Simulation summary

Q: What does HSEsol give for Al7 As2 Sb5 [P1, no. 1]?
A: The theoretical largest energy gap near the Fermi level is 0.985 eV and the theoretical electronic gap between occupied and empty levels is 0.985 eV.

Task: estimate the HLE17 result for Y(Sm) in Cl1 O3 Se1 Sm1 [Pnma, no. 62] (substituted fraction x = 1/4).
Answer: theoretical largest energy gap near the Fermi level 3.707 eV and theoretical electronic gap between occupied and empty levels 0.279 eV

Task: estimate the DD-RSH-CAM result for the rubidium potassium niobium oxide Rb2KNbO4 [I-42m, no. 121].
Answer: theoretical largest energy gap near the Fermi level 7.253 eV and theoretical electronic gap between occupied and empty levels 7.253 eV

Q: What does hybrid DFT (HSE06) give for Fe(Mg) in barium magnesium bismuth fluoride BaMgBiF [P4/nmm, no. 129] (substituted fraction x = 1/8)?
A: The theoretical largest energy gap near the Fermi level is 1.154 eV, the theoretical electronic gap between occupied and empty levels is 1.154 eV, the M_tot per cell is 4 Bohr magnetons and the maximum local spin moment is 3.609 Bohr magnetons.
Experimentally, undoped BaMgBiF (LaOAgS-type (1111) tetragonal, P4/nmm) has a band gap of 0.9 eV (powder, diffuse reflectance).